Fe3B4 (Immm)
functional: r2SCAN
modulus of rigidity (G): 162 GPa
modulus of elasticity: 404 GPa

Ag3BiSe4 (C2/m), neutral Ag vacancy, Ag-rich
functional: r2SCAN+rVV10
energy of formation: 0.62 eV

Bi3InS6 (P21/m)
functional: DD-RSH-CAM with spin-orbit coupling
calculated band gap E_g: 1.49 eV

Sr3Rh4Sn4 (I-43m), neutral v_Sn defect
functional: r2SCAN
net magnetic moment of the vacancy supercell relative to the pristine supercell: 0.00 μ_B

Nb3ZnN (Cmcm)
functional: HSE06
calculated band gap E_g: 0.00 eV

YIn(AsO4)2 (I-4m2)
functional: B3LYP
calculated band gap E_g: 4.51 eV

Na2TiGeO5 (P4/nmm)
functional: r2SCAN
calculated density: 3.61 g/cm³
E_compound − E_competing phases: -12 meV per atom
cohesive energy per atom: 5.19 eV/atom
measured: density 3.56 g/cm³ (single crystal, X-ray density, X-ray diffraction)

RaMo(AsO4)2 (C2/m)
functional: r2SCAN+U
modulus of rigidity (G): 32 GPa
modulus of elasticity: 81 GPa

orthorhombic Y2TiO5
functional: PBEsol
atomic volume: 13.2 A^3/atom

LiLa3MnO7 (P21/m)
functional: r2SCAN+U
magnetic moment per atom: 0.00 μ_B/atom

barium zirconate (P63/mmc)
functional: the study of doping limits (r2SCAN, against HSE06's band edges)
n-type doping limit below the conduction band minimum: 0.04 eV
p-type Fermi-level pinning energy above the valence-band maximum: 1.10 eV
minimum of the electron and hole doping limits: 0.04 eV

ZnSc2S4 (Fd-3m)
functional: DD-r2SCANH with spin-orbit coupling
calculated band gap E_g: 1.82 eV
measured: band gap 2.07 eV (powder, diffuse reflectance)

Nb5Ga3 (I4/mcm), (321) face
functional: r2SCAN
E_surf: 2.34 J/m2

Dy2RuCd2 (I4/mmm)
functional: r2SCAN
modulus of rigidity (G): 33 GPa
modulus of elasticity: 87 GPa

Y7In3N2 (Cmmm), (010) face
functional: r2SCAN+rVV10
work function: 3.27 eV

CdSc2S4 (Fd-3m)
functional: r2SCAN
B_0: 77 GPa